Simulation summary

Task: estimate the r2SCAN+rVV10 result for 1T-NbSe2 [P-3m1] (-1.2% uniaxial strain parallel to [11-20]).
Answer: volume 21.9 Å³/atom
When unstrained NbSe2 (P-6m2) is measured, the volume is 21.56 Å³/atom (diffraction).

Task: estimate the WC result for InAu2Sb [P-1] (remark: doubtful: it includes the strain energy of another functional's geometry).
Answer: energy relative to the Pm order 2.258 meV/atom

Task: estimate the CHGNet 0.3.0 (machine-learned potential) result for hexagonal niobium molybdenum nitride (Nb3MoN4) [P-6m2] ((0001) biaxial strain, ε = +0.5%).
Answer: energy relative to the unstrained cell 0.359 meV/atom and mean in-plane stress, positive in tension 0.999 GPa

Task: estimate the PET-OMat-S (machine-learned potential) result for tetragonal intermetallic TaCdCu [P4/nmm] (remark: without LO-TO splitting).
Answer: highest zone-center phonon 190 cm-1